Calculated properties

trigonal BrY (P-3m1), La_Y, 25% La doping by r²SCAN → density of states within about 0.4 eV of the Fermi energy 0.975 states/eV per atom
C40 NbSi2(0001) surface (P6222), slab thickness = 4.4 Å by PW91 (remark: doubtful: it includes the strain energy of another functional's geometry) → surface energy 2.0 J/m2
orthorhombic Ga2InPSb2 (Imm2), neutral Sb_Ga (next to 2 P and 2 Sb), simulation box of 30 atoms by PBEsol → calculated widest band gap in the vicinity of the Fermi level 0.258 eV, calculated energy of the lowest unoccupied state relative to the highest occupied state 0.258 eV
PtSe2, sheet by HSE06 → ionization potential 6.2 eV
cubic BN(110) surface (F-43m), slab thickness = 5.1 Å by PBE → calculated direct gap E_g,dir 3.321 eV [experiment: BN (hexagonal (layered), P63/mmc): smallest direct gap = 6.42 eV (film, 300 K, photocurrent excitation spectroscopy)]
monoclinic ordered Hf0.5Zr0.25Ti0.25S2 (C2/m), nanosheet, layer count 1 by PBE+D3(BJ) → cleaving energy 0.4 J/m2
rhombohedral PbSSnTe (R3m) by PET-OMat-S (machine-learned potential) → cell volume per atom 30 Å³/atom
tetragonal CoNiSi4 (P4/mmm), neutral Vac_Ni, biaxial ε_∥ = -2% on (001), 24 atoms/cell by PBEsol → density of states within about 0.4 eV of the Fermi energy 0.242 states/eV per atom
HfSiTe4 (Cmc21), (110) surface, 11.4 Å film by HSE06 → calculated direct gap E_g,dir 0.995 eV
marcasite FeS2 (Pnnm), Cl_S, 1/16 substitution by r²SCAN → total magnetization of the cell 1 μB, maximum atom-resolved spin moment 0.296 μB
AlFe2O4 spinel, Sn_Al, 1/4 substitution by PBEsol → density of states within about 0.4 eV of the Fermi energy 0.442 states/eV per atom, spin polarisation in the vicinity of the Fermi level -79.77 %, total magnetization of the cell 34.99 μB, maximum atom-resolved spin moment 3.764 μB
triclinic O2Si (P1) by HSE06@PBE → calculated widest band gap in the vicinity of the Fermi level 7.585 eV, calculated energy of the lowest unoccupied state relative to the highest occupied state 7.585 eV [experiment: O2Si (α-quartz, P3121): band gap = 8.9 eV]
AgIn (C2/m), (100) surface, 14.3 Å film by WC (remark: doubtful: it includes the strain energy of another functional's geometry) → surface energy 0.7 J/m2
tetragonal Fe2Mn2Ni7Pt5 (I-42m) by PBE → mass per unit volume 12.88 g/cm3, mean nearest-neighbor separation 2.588 Å, cell length a 5.266 Å, lattice constant c 14.95 Å, mean nearest-neighbour (NN) distance of nickel for a coordination number of 12 2.631 Å, mean nearest-neighbour (NN) distance of platinum for a coordination number of 12 2.645 Å
Mg2Hg2ZnTe5 (Cm), (010) surface, 6.8 Å film by PBEsol → mean nearest-neighbor separation 2.697 Å, distance between the top and bottom atomic planes of the slab 5.117 Å, min. internuclear distance 2.569 Å
trigonal NiS (P-3m1), neutral Vac_Ni, supercell of 36 atoms, under nickel-rich conditions by PBE → defect formation enthalpy ΔH_f 0.0 eV